ordered Hg₀.₅Zn₀.₅S₀.₅Se₀.₅ (P222₁, orthorhombic), (110) surface, 4.1 Å thin film | r²SCAN | IP: 5.97 eV
chalcopyrite CdSb₂Si, (110) surface, 4.5 Å thin film | TASK | IP: 5.19 eV
BaSrSi (F-43m), (110) surface, 5.5 Å film | r²SCAN | IP: 2.49 eV
AlLiSe₂ (Pna2₁, orthorhombic), (010) surface, 8.3 Å thin film | HSEsol | IP: 6.91 eV
O₆PbSnSr₂ (P2₁/c, monoclinic), (010) surface, 5.9 Å thin film | GGA-PBEsol | IP: 5.30 eV
CdHgTe₃Zn (P3m1, trigonal), (112̄0) surface, 4.5 Å thin film | HSE06@PBE | IP: 5.74 eV
ordered In₀.₅Ga₀.₅S₀.₅Te₀.₅ (R3m, rhombohedral), sheet, thickness of 2 layers | LDA (remark: doubtful) | IP: 6.14 eV
BaF₆Ti (R3̄m, rhombohedral), (112̄0) surface, 14.8 Å thin film | vdW-DF-cx | IP: 8.89 eV
ordered NiSe₁.₅S₀.₅ (C2/m, monoclinic), sheet, 1 layer thick | r2SCAN+D3(BJ) | IP: 5.23 eV
Ag₄O₄Si (P4₂/n, tetragonal), (001) surface, 4.6 Å thin film | r²SCAN | IP: 6.13 eV
ordered BiOBr₀.₅I₀.₅, neutral Bi-on-I antisite defect in a sheet, 24 atoms per supercell | r2SCAN+D4 (remark: doubtful) | IP: 5.67 eV
ordered CaS₀.₈Se₀.₂ (C2/m, monoclinic), (010) surface, 4.0 Å thin film | HSE12s | IP: 5.56 eV
PbSnTe2 (R-3m), (11-20) surface, 4.5 Å film | r²SCAN | IP: 4.81 eV
Bi2InO4F (C2/m), (010) surface, 6.8 Å film | HSE06 | IP: 6.74 eV
BeS₃Zn₂ (Imm2, orthorhombic), (010) surface, 21.9 Å thin film | LDA | IP: 6.18 eV
Mo₃S₅Te (Cm, monoclinic), sheet, thickness of 2 layers | r2SCAN-L (remark: doubtful) | IP: 4.56 eV
HHfITe (R3m, rhombohedral), sheet, 1 layer thick | r2SCAN+D3(BJ) (remark: doubtful) | IP: 4.46 eV
half-Heusler GeNiZr, (110) surface, 4.1 Å thin film | vdW-DF | IP: 3.69 eV
Ag₂AlBSe₄ (I4̄, tetragonal), (100) surface, 11.5 Å thin film | mBEEF | IP: 5.92 eV
GeTe (R3̄m, rhombohedral), sheet, 1 layer thick | r2SCAN+rVV10 | IP: 4.46 eV
Mg2Nb2O7 (C2/m), (110) surface, 15.5 Å film | mTASK | IP: 7.34 eV
LuAgTe2 (P-421m), (100) surface, 3.4 Å film | HSE06 | IP: 5.57 eV
HgGa4Sb4Te (R3m), (11-20) surface, 8.7 Å film | GGA-PBEsol | IP: 4.67 eV
Br₂Cr (P4₂/mnm, tetragonal), (001) surface, 9.4 Å thin film | PBEsol+U | IP: 5.81 eV
Mg2SeTe (R3m), (11-20) surface, 10.9 Å film | revTPSS | IP: 5.81 eV
AuCuF₆ (P2₁/c, monoclinic), (010) surface, 5.5 Å thin film | TASK | IP: 9.15 eV
CoMnO₆Y₂ (P2₁/c, monoclinic), (010) surface, 5.6 Å thin film | HSE12s (remark: doubtful: this k-mesh is coarse for a metal) | IP: 6.96 eV
InGa2AlS6 (C2/c), (001) surface, 6.2 Å film | SCAN+rVV10 | IP: 6.65 eV
BiCuS₃Sr (P2₁/m, monoclinic), (010) surface, 7.9 Å thin film | HSE06 | IP: 5.02 eV
Cd5S2Se2Te (Cm), (010) surface, 4.3 Å film | SCAN+rVV10 | IP: 6.00 eV
CrPd2O6, sheet | HSE06 | IP: 8.98 eV
3R-S₂W, sheet, thickness of 3 layers | r2SCAN+rVV10 (remark: doubtful) | IP: 5.43 eV; vs lab value: S2W (R3m): ionisation energy = 5.74 eV (film, 1 layer)